BaSn (Cmcm): theory against experiment

Volume: calculated: MACE-MPA-0 (machine-learned potential) 39.64 Å³/atom; r2SCAN+rVV10 39.16 Å³/atom; PET-OMAD-S (machine-learned potential) 38.18 Å³/atom; revPBE 41.46 Å³/atom; PBE+D3 39.18 Å³/atom; DFT-PBEsol 38.11 Å³/atom; optB88-vdW 40.91 Å³/atom; DFT-PBE 40.32 Å³/atom; SevenNet-l3i5 (machine-learned potential) 40.72 Å³/atom; mBEEF 39.95 Å³/atom; DFT (LDA) 36.93 Å³/atom; DFT-r2SCAN 39.95 Å³/atom; PET-OMat-S (machine-learned potential) 40.81 Å³/atom | lab: 38.53 Å³/atom (diffraction)